Computed values

Calculations on SnO2 (space group I-42d, tetragonal) with SevenNet-0 (machine-learned potential) yield a formation energy of -1.3 eV atom⁻¹. When SnO2 (P42/mnm) is measured, the formation enthalpy is -580.8 kJ/mol (298 K, combustion calorimetry). With HSE06@PBE, we obtain for AlGaO3(11-20) (space group R3c, rhombohedral) (7.4 Å thick) a computed direct band gap of 3.788 eV. When AlGaO3 (alloy, R-3c) is measured, the band gap is 6.45 eV (film, XPS energy-loss onset). Calculations on WMoS2Se2 (space group Pm) with GFN1-xTB (tight binding) (remark: doubtful: it relaxed to a cell whose proportions differ from the given one's by over 8%) yield a GH of 31.10 GPa, a Young's modulus E in the Hill approximation of 78.26 GPa and a Poisson's ratio from the Hill-averaged bulk and shear moduli of 0.258. With DFT (LDA), we obtain for diamond-cubic Ge (space group Fd-3m, cubic) a GH of 54.53 GPa, a Young's modulus E in the Hill approximation of 130.7 GPa, a second-order elastic constant C11 of 126.8 GPa, a second-order elastic constant C12 of 45.10 GPa, a second-order elastic constant C44 of 66.19 GPa and a Poisson's ratio from the Hill-averaged bulk and shear moduli of 0.199. In the lab, it shows a shear modulus of 54.5 GPa (isotropic aggregate from single-crystal data), a Young's modulus of 132 GPa, a C11 of 124 GPa (diamond, 298 K, ultrasound), a C12 of 48 GPa (diamond), a C44 of 67.1 GPa (single crystal, 298 K) and a Poisson's ratio of 0.26 (296 K). With DFT-PBE, we obtain for a neutral Bi vacancy (site 3 of 4) in CsBi (space group P21/c) (32-atom cell) (remark: doubtful) a net spin magnetization integrated over the cell of 0.333 Bohr magnetons and a maximum site-projected spin moment of 0.039 Bohr magnetons. Calculations on ZnSn5O6 (space group Pm, monoclinic) with SevenNet-l3i5+D3(BJ) (machine-learned potential) yield a formation energy of -1.3 eV atom⁻¹. Calculations on AlAg2F5 (space group P4/mmm, tetragonal) with PET-MAD-S 1.6 (machine-learned potential) yield an ω_max(Γ) of the simulation cell of 701.1 1/cm. With DFT-PBE, we obtain for tetragonal SiS2 a unit-cell parameter a of 5.641 Å, a c-axis length of 8.727 Å, a theoretical density of 2.205 g/cm3, an average nearest-neighbor distance of 2.157 Å and a shortest interatomic distance d_min of 2.157 Å. Measurements on SiS2 (I-42d) find a = 5.42, c = 8.718 Å (diffraction). Measurements on SiS2 (Ibam) find a density of 2020 kg/m³, or 2.02 g/cm³ (298 K).